DFT-PBE gives D022 Al3Ti (under 3 GPa pressure) a volume per atom of 15.5 Å³/atom. DFT-r2SCAN predicts that tetragonal AlB2N2P (space group I-4m2) has a volume per atom of 9.4 Å³/atom. PW91 predicts that tetragonal ordered Sn0.25Si0.75 (space group P-4m2) (uniaxial strain ε = -2.4% along [100]) has a volume per atom of 23.5 Å³/atom. Measurements on In3Y (Pm-3m) find a volume of 24.33 Å³/atom (diffraction). DFT-r2SCAN gives AuCu3-type In3Y a volume per atom of 24.6 Å³/atom. Experimentally, SrF2 (Fm-3m) at ambient pressure has a volume of 15.54 Å³/atom (diffraction). PET-OMAD-S (machine-learned potential) gives cubic SrF2 (space group Fm-3m) (under 10 GPa pressure) a volume per atom of 14.3 Å³/atom. Measurements on unstrained Ti2CS (P63/mmc) find a volume of 12.49 Å³/atom (diffraction). PW91 gives H-phase Ti2CS (-1% (0001) biaxial strain) a volume per atom of 12.4 Å³/atom. As measured, unstrained SiC (P63mc) has a volume of 10.34 Å³/atom (diffraction). DFT-PBEsol predicts that 2H-SiC (+0.8% (11-20) biaxial strain) has a volume per atom of 10.5 Å³/atom. In the lab, unstrained NiB (Cmcm) shows a volume of 8.02 Å³/atom (diffraction). DFT-r2SCAN predicts that NiB (space group Cmcm) (+3% biaxial strain in the (001) plane) has a volume per atom of 8.2 Å³/atom.